First-principles data

| formula | space group | case | lab value | functional | remark | result |
|---|---|---|---|---|---|---|
| LaSbTe | Pnma | - | - | r2SCAN meta-GGA | the crystal is unstable | ΔE for Te(s) release 1.31 eV atom⁻¹ |
| paraelectric hexagonal YMnO3 | P63/mmc | - | YMnO3 (hexagonal, P63cm): ordered moment = 2.9 μB (for Mn, 30 K, neutron powder diffraction), saturation moment per atom = 0.04 μB (in a saturating field, average per Mn over oxygen-deficient strained film on Al2O3 with coexisting ferromagnetic and antiferromagnetic regions, SQUID magnetometry) | r2SCAN meta-GGA | - | maximum local magnetic moment 3.14 Bohr magnetons; saturation magnetization 0.00 T |
| MgAl2S4 | Fd-3m | - | - | DFT (PBE) | - | magnetic moment per atom 0.00 μB per atom |
| CaIBr | P3m1, #156 | - | - | DFT (PBE) | - | calculated smallest direct band-gap energy Eg,dir 4.23 eV |
| UPt2 | Cmcm | - | volume = 18.61 Å³/atom (diffraction) | DFT (PBE) | - | volume 19.5 Å³/atom |
| Cs₂Hg₃Te₄ | Ibam, #72 | - | - | r²SCAN+rVV10 | - | ρ_calc 6.72 g/cc; energy relative to competing phases 24 meV per atom; energy of cohesion 2.15 eV atom⁻¹ |
| MoB₂ | P6₃/mmc, #194 | no spin | MoB2 (phase not stated): Young's modulus = 569 GPa | r2SCAN meta-GGA | - | shear modulus G 236 GPa; Young's modulus (Y) 558 GPa |
| Rb₂PH₂ | Cm, #8 | - | - | HSE06 hybrid DFT | - | calculated E_gap 2.02 eV |
| Tb₃W₂B₁₀ | P6/mmm, #191 | - | - | DFT (PBE) | - | E_form -0.48 eV atom⁻¹ |
| Cs3Bi2Br9 | P-3m1 | - | optical gap = 2.58 eV (layered vacancy-ordered triple perovskite, powder, 300 K, diffuse reflectance) | HSE06 hybrid DFT | - | calculated smallest direct band-gap energy Eg,dir 3.23 eV |
| Cs₃AgPt₂Te₄ | C2/m, #12 | - | - | r2SCAN meta-GGA | - | ρ_calc 6.70 g/cc; energy of cohesion 3.32 eV atom⁻¹ |
| La₂PtSi₂ | Immm, #71 | - | - | r2SCAN meta-GGA | - | E_form -1.00 eV atom⁻¹ |